crystal, space group, case, functional, atomic volume [A^3/atom], measured
Bi2VSbO8, I-4, -, vdW-DF2, 14.8, -
Pt3Ag, P4/mmm, -, PBEsol, 15.4, Pt3Ag (Pm-3m): volume 14.83 Å³/atom (diffraction)
In2Ga4AlP7, Imm2, -, LDA, 21.2, -
CaCu2Sn2, C2/m, under uniaxial strain of -0.5% in the [001] direction, PBEsol, 20.6, -